Computed values

## PtAg (space group No. 194)
r²SCAN results
cell volume per atom: 16.0 A^3/atom

## Ge3WN4 (space group Pmc21)
r²SCAN results
cell volume per atom: 12.7 A^3/atom

## Cu$_{3}$Co$_{4}$O$_{7}$ (space group No. 160)
r²SCAN results
cell volume per atom: 10.0 A^3/atom

## NaIn3 (space group Pm-3m)
r²SCAN results
cell volume per atom: 25.0 A^3/atom

## Cu$_{6}$B$_{12}$O$_{25}$ (space group No. 1)
r²SCAN+U results
cell volume per atom: 8.8 A^3/atom

## NaTaWN$_{4}$ (space group No. 31)
r²SCAN results
cell volume per atom: 14.6 A^3/atom

## Al$_{2}$RhO$_{5}$ (space group No. 123)
r²SCAN results
cell volume per atom: 11.0 A^3/atom

## BiRuO$_{4}$ (space group No. 33)
r²SCAN+rVV10 results
cell volume per atom: 12.4 A^3/atom

## GeS2 (space group P-3m1)
r²SCAN results
cell volume per atom: 21.0 A^3/atom
observed: GeS2 (I-42d): volume = 22.88 Å³/atom (diffraction)

## Mg$_{2}$InC (space group No. 8)
r²SCAN results
cell volume per atom: 19.6 A^3/atom

## Co$_{2}$GaB (space group No. 15)
r²SCAN results
cell volume per atom: 9.9 A^3/atom

## TaPtCu (space group No. 62)
r²SCAN results
cell volume per atom: 14.9 A^3/atom

## GdLuO$_{3}$ (space group No. 62)
r²SCAN results
cell volume per atom: 13.7 A^3/atom

## WSi (space group No. 129)
r²SCAN results
cell volume per atom: 14.0 A^3/atom

## Rb2K4CdP2Te (space group R-3m)
r²SCAN results
cell volume per atom: 40.9 A^3/atom

## ZnSnMo2O6 (space group R3)
r²SCAN+U results
cell volume per atom: 11.9 A^3/atom

## BaCa$_{2}$MnPHF$_{4}$ (space group No. 160)
r²SCAN results
cell volume per atom: 17.3 A^3/atom

## SrGa$_{2}$Sn$_{3}$ (space group No. 62)
r²SCAN results
cell volume per atom: 27.8 A^3/atom

## AgAu(OH)$_{2}$ (space group No. 58)
r²SCAN+rVV10 results
cell volume per atom: 11.0 A^3/atom

## Zn3O (space group P3)
r²SCAN results
cell volume per atom: 13.2 A^3/atom

## Sc$_{2}$Ta$_{2}$N (space group No. 98)
r²SCAN results
cell volume per atom: 17.3 A^3/atom

## Hf$_{2}$S$_{5}$ (space group No. 11)
r²SCAN+rVV10 results
cell volume per atom: 21.4 A^3/atom

## AlTiS$_{3}$ (space group No. 12)
r²SCAN+U+rVV10 results
cell volume per atom: 18.6 A^3/atom

## Y$_{2}$In$_{3}$N$_{5}$ (space group No. 157)
r²SCAN results
cell volume per atom: 15.7 A^3/atom

## NpPd$_{2}$Sb (space group No. 11)
r²SCAN+rVV10 results
cell volume per atom: 20.3 A^3/atom

## ZrSnN$_{2}$ (space group No. 160)
r²SCAN+rVV10 results
cell volume per atom: 15.8 A^3/atom

## IrTaO5 (space group P21/c)
r²SCAN+rVV10 results
cell volume per atom: 11.2 A^3/atom

## Li$_{3}$Co$_{2}$Pt$_{7}$Ga$_{4}$ (space group No. 129)
GGA-PBEsol results
cell volume per atom: 13.2 A^3/atom

## SnMoN$_{2}$ (space group No. 31)
r²SCAN+rVV10 results
cell volume per atom: 13.8 A^3/atom

## AlSiAsTe (space group No. 216)
HSE results
cell volume per atom: 47.7 A^3/atom

## ZnS$_{2}$ (zinc disulfide) (space group No. 194)
r²SCAN+rVV10 results
cell volume per atom: 20.3 A^3/atom

## orthorhombic gallium ferrite
HSE results
cell volume per atom: 10.4 A^3/atom